Task: estimate the DFT-PBEsol result for a P_Te center (site 2 of 6) in a sheet of Bi2InSbTe6 (1 out of 12).
Answer: substitution energy 1.34 eV

Q: What does DFT-PBE give for RbLiF2(001) [C2/c] (slab thickness = 3.9 Å)?
A: The ionization energy is 5.72 eV.

Task: estimate the r2SCAN+rVV10 result for KRbAu2(110) [Fm-3m] (slab thickness = 14.5 Å).
Answer: calculated Eg 0.79 eV

Task: estimate the PBEsol+D3(BJ) result for a V_Ga^0 center (next to 1 As, 2 P and 1 Sb) in Ga6PAs3Sb2 [P1] (supercell size: 24 atoms, reference: pure elements) (remark: doubtful).
Answer: energy of formation 2.62 eV

Q: What does PBE+D3(BJ) give for Hf2ZrS2Se4 [Cm]?
A: The average spacing between adjacent layers is 5.993 Å.

Task: estimate the DFT-PBEsol result for Ti3ZrCrN5 [Cm].
Answer: spin polarization near the Fermi level 5.54 %, largest single-site spin moment (m_max) 1.814 μB and energy of mixing ΔE_mix (reference states: Ti3Cr2N5 and Ti3Zr2N5, both in space group C2/m) 25.53 meV per atom

Task: estimate the DFT-PBEsol result for rock-salt HfN.
Answer: cell volume per atom 11.3 A^3/atom
Measurements on it find a volume of 11.53 Å³/atom (diffraction).

Q: What does DFT-r2SCAN give for AuCuSn2(010) [Imm2] (slab thickness = 5.2 Å) (remark: doubtful: it includes the strain energy of another functional's geometry)?
A: The surface energy σ is 1.01 J m-2.